First-principles data

1. monoclinic SrCa4O5 (space group C2/m): hybrid DFT (HSE06) theoretical least direct gap 5.48 eV
2. LiPrAg2P2 (space group P-3m1): hybrid DFT (HSE06) (remark: 4f levels left out) theoretical least direct gap 1.07 eV
3. TiSn2O6 (space group P42/mnm): hybrid DFT (HSE06) theoretical least direct gap 3.58 eV, theoretical band gap with spin-orbit coupling 3.58 eV, density 6.15 g/cm³, energy above competing phases 39 meV/atom
4. rhombohedral PbHf(BO3)2 (space group R-3): hybrid DFT (HSE06) theoretical least direct gap 5.77 eV
5. Cu2MgIn2S5 (space group Cm): hybrid DFT (HSE06) theoretical least direct gap 1.30 eV, theoretical band gap with spin-orbit coupling 1.29 eV, density 4.12 g/cm³, energy above competing phases 19 meV/atom
6. trigonal AgScSe2 (space group P3m1): hybrid DFT (HSE06) theoretical least direct gap 2.45 eV
7. orthorhombic YWB4 (space group Pbam): hybrid DFT (HSE06) theoretical least direct gap 0.54 eV, theoretical band gap with spin-orbit coupling 0.42 eV, density 8.33 g/cm³, energy above competing phases -55 meV/atom
8. monoclinic CaZn2Te3 (space group Cc): hybrid DFT (HSE06) theoretical least direct gap 2.45 eV, theoretical band gap with spin-orbit coupling 2.23 eV
9. monoclinic AgHg2GaSe2S2 (space group Cm): HSEsol theoretical least direct gap 0.55 eV, density 6.78 g/cm³, energy above competing phases 92 meV/atom
10. alpha-PbO2-type SnO2 (space group Pbcn): r2SCANh theoretical least direct gap 3.09 eV, density 7.11 g/cm³ [experiment: SnO2 (Pbcn): band gap = 3.74 eV (film, optical transmission); SnO2 (tetragonal, P42/mnm): density = 6.9 g/cm³]
11. CuPt-ordered InGaP2 (space group R3m): hybrid DFT (HSE06) theoretical least direct gap 1.49 eV [experiment: band gap = 1.85 eV (CuPt-ordered, 298 K, ordered alloy, smallest gap observed)]
12. cubic Ho3ScO6 (space group Ia-3): hybrid DFT (HSE06) (remark: 4f levels left out) theoretical least direct gap 5.38 eV, theoretical band gap with spin-orbit coupling 5.35 eV